Computed values

- CaGaI3 [C2/m], (110) surface, 12.9 Å film: HSE06 valence band maximum below the vacuum level 6.36 eV
- alpha-MoO<sub>3</sub>: r²SCAN+rVV10 calculated largest energy gap near the Fermi level 2.318 eV, calculated energy gap between occupied and unoccupied states 2.318 eV; vs experiment: band gap 3.2 eV (orthorhombic alpha-MoO3)
- TiSbSe4 [C2/m], sheet, 1 layer: rVV10 density of states within about 0.2 eV of the Fermi energy 0.484 states/eV per atom
- ScZrTi2P2 [I4mm], (100) surface, 3.7 Å film: r²SCAN vacuum work function 3.54 eV
- monoclinic BiSbSSeTe [Pm]: r²SCAN+D3(BJ) orientationally averaged effective hole mass (harmonic average) 0.261 m0, excess enthalpy over a mechanical mixture of Pm Sb<sub>2</sub>SSeTe and Pm Bi<sub>2</sub>SSeTe -2.608 meV per atom
- Ir3B2 [Fdd2], (010) surface, 9.0 Å film: r²SCAN+SOC surface energy 2.78 J/m2
- hexagonal MgPd<sub>3</sub>Au<sub>3</sub> [P6<sub>3</sub>/m], (10-11) facet, thickness t = 7.6 Å: EAM (force field) surface energy 1.22 J/m2
- rhombohedral KLiTlSb [R3m], (11-20) facet, thickness t = 4.7 Å: N12 valence band maximum below the vacuum level 3.36 eV
- hexagonal ScAl<sub>2</sub>N<sub>3</sub> [P-6m2], neutral point defect V<sub>N</sub> (next to 3 Al and 2 Sc), supercell size: 48 atoms, reference: pure elements: r²SCAN+D3(BJ) (remark: doubtful: it includes the strain energy of another functional's geometry) E<sub>f</sub> 5.22 eV
- triclinic Zr<sub>6</sub>ZnN [P-1], point defect Bi<sub>Zr</sub> (13-fold site), site fraction 1/18: PBEsol substitutional energy 0.16 eV
- cubic NbVMo<sub>2</sub> [Fm-3m], neutral point defect v<sub>Nb</sub>, supercell size: 32 atoms, reference: pure elements: MS1 (remark: doubtful: it includes the strain energy of another functional's geometry) E<sub>f</sub> 3.87 eV
- hexagonal Pt<sub>5</sub>Ni [P-62m], (10-10) facet, thickness t = 12.2 Å: HISS density of states within about 0.2 eV of the Fermi energy 0.375 states/eV per atom, near-E<sub>F</sub> spin polarization -44.42 %, maximum site-projected spin moment 1.105 μ_B
- cubic Na<sub>2</sub>LiRhH<sub>6</sub> [Fm-3m], point defect Pb<sub>Li</sub>, site fraction 1/4: MACE-MPA-0 (machine-learned potential) (remark: doubtful) substitutional energy 2.75 eV
- tetragonal MgY<sub>2</sub>Sc [P4mm], (110) facet, thickness t = 7.4 Å: r²SCAN+D3(BJ)-ATM surface energy 1.17 J/m2
- AlB2 [P6/mmm], F substituting for B, 1 in 36: BEEF-vdW (remark: doubtful: it includes the strain energy of another functional's geometry) substitutional energy 1.28 eV
- tetragonal Zr<sub>3</sub>Te [P4/mmm], (110) facet, thickness t = 10.5 Å: HISS density of states within about 0.2 eV of the Fermi energy 0.685 states/eV per atom